First-principles data

Task: estimate the DFT (PBEsol) result for a neutral missing C atom (Va_C) (next to 3 Ti and 3 V) in rhombohedral C4 Ti2 V1 W1 [No. 166] (32-atom cell).
Answer: electronic DOS in a window of about ±0.4 eV centered on the Fermi energy 0.383 states/eV per atom

Q: What does r2SCAN+SOC give for rhombohedral Al1 Bi1 S2 [No. 166] (remark: doubtful: it includes the strain energy of another functional's geometry)?
A: The formation enthalpy is -0.9 eV atom⁻¹.

Q: What does DFT (PBEsol) give for a neutral missing Si atom (v_Si) in tetragonal Ni3 Si1 [No. 139] (32-atom cell) (remark: doubtful: the average over energy may be far from the value at the Fermi level itself, and can even change the other way)?
A: The electronic DOS in a window of about ±0.4 eV centered on the Fermi energy is 0.979 states/eV per atom.

Task: estimate the DFT (PBEsol) result for a Ga-on-Pt substitution (Ga_Pt) (next to 4 Mo and 8 W) in tetragonal Mo3 Pt2 W3 [No. 99] (1 in 8).
Answer: electronic DOS in a window of about ±0.4 eV centered on the Fermi energy 0.741 states/eV per atom

Q: What does r2SCAN+rVV10 give for a Sb-on-vanadium substitution (Sb_V) in cubic Cs2 F6 V1 [No. 225] (1 in 4) (remark: doubtful: the run may have ended in a false, metastable or unconverged electronic or spin state)?
A: The ΔE_sub is 3.2 eV.

Q: What does DFT-LDA give for neutral Te on the S site (Te_S) in orthorhombic Mg4 S1 Te3 [No. 25] (32-atom cell, from the pure elements)?
A: The formation energy E_f is 1.3 eV.

Task: estimate the DFT (PBEsol) result for tetragonal Mg1 N2 Zr1 (110) [No. 141] (4.7 Å film) (remark: doubtful: the gap is so narrow that the bands may be crossed or inverted).
Answer: calculated minimum direct band gap 0.340 eV

Task: estimate the DFT (r2SCAN) result for Zr8ZnO9 [P1] (middle pair).
Answer: closest separation of the Zn atom pair 4.258 Å

Task: estimate the r2SCAN-L result for orthorhombic Au1 Hg3 Pt4 Zr1 [No. 42] (remark: doubtful: it includes the strain energy of another functional's geometry).
Answer: formation enthalpy -0.1 eV atom⁻¹

Task: estimate the TM result for MoWO3 [R3c].
Answer: electronic DOS in a window of about ±0.4 eV centered on the Fermi energy 0.142 states/eV per atom

Q: What does r2SCAN+SOC give for ScZrTiAl [P4/nmm]?
A: The mean atomic volume is 20 Å³ per atom.

Task: estimate the rMS-RPBEl result for a neutral missing Cu atom (v_Cu) in hexagonal As1 Ba1 Cu1 [No. 194] (24-atom cell).
Answer: electronic DOS in a window of about ±0.4 eV centered on the Fermi energy 0.215 states/eV per atom

Task: estimate the HSEsol result for neutral Sb on the As site (Sb_As) (site 3 of 4) in rhombohedral As4 B1 Ga4 Sb1 [No. 160] (40-atom cell).
Answer: calculated energy of the lowest unoccupied state relative to the highest occupied state 0.000 eV

Task: estimate the DFT-LDA result for an Ir-on-Co substitution (Ir_Co) in cubic Co1 Ge1 Ta1 [No. 216] (1 in 8) (remark: doubtful: it includes the strain energy of another functional's geometry).
Answer: ΔE_sub 0.3 eV

Task: estimate the DFT (r2SCAN) result for tetragonal Fe2 Ni2 Pd1 Pt1 (110) [No. 123] (5.6 Å film).
Answer: calculated electronic band gap 0.0 eV

Q: What does BEEF-vdW give for L21 Co2FeSi?
A: The electronic DOS in a window of about ±0.4 eV centered on the Fermi energy is 1.046 states/eV per atom and the maximum site-projected spin moment is 2.822 Bohr magnetons.
In the lab, it shows an ordered moment of 2.6 μB (L2_1 full Heusler, for Fe, 300 K, XMCD at L2).

Q: What does hybrid DFT (HSE06) give for an As-on-Bi substitution (As_Bi) in hexagonal Bi1 C3 Ti4 [No. 194] (25% As)?
A: The electronic DOS in a window of about ±0.4 eV centered on the Fermi energy is 0.334 states/eV per atom.

Q: What does DFT (PBEsol) give for orthorhombic Bi1 Fe1 O4 [No. 65] (remark: doubtful)?
A: The mean atomic volume is 12 Å³ per atom.

Q: What does r2SCAN+rVV10 give for monoclinic Au3 O6 Tl1 [No. 12]?
A: The formation enthalpy is -0.4 eV atom⁻¹.

Q: What does PBEsol+SOC give for the (001) surface of UPO4Cl [Cmcm] (7.0 Å film) (remark: doubtful: differences from other cells or methods may come from unequal k-meshes, smearings or other settings)?
A: The maximum site-projected spin moment is 1.564 Bohr magnetons and the maximum magnitude of the site-projected orbital moment is 2.532 Bohr magnetons.

Q: What does MACE-MPA-0 (machine-learned potential) give for trigonal Mg1 Pt2 Si2 Y1 [No. 164]?
A: The frequency of the lowest Γ-point optical mode (negative values denote imaginary frequencies) is 56.73 1/cm.

Q: What does OFR2 give for a neutral Sb vacancy in LaIrSb [P31m] (27-atom cell, from the pure elements) (remark: doubtful: it includes the strain energy of another functional's geometry)?
A: The formation energy E_f is 1.5 eV.

Task: estimate the hybrid DFT (HSE06) result for La2Ir2Al2Ga [C2/m].
Answer: transverse acoustic velocity v_T in polycrystalline form 2.251 km s⁻¹ and elastic Debye temperature θ_D 272.8 K

Task: estimate the PET-MAD-S 1.6 (machine-learned potential) result for orthorhombic Al7 La4 Ni1 Pd6 Pt2 [No. 38] (middle pair).
Answer: E_int of the pair (< 0 for attraction) -0.014 eV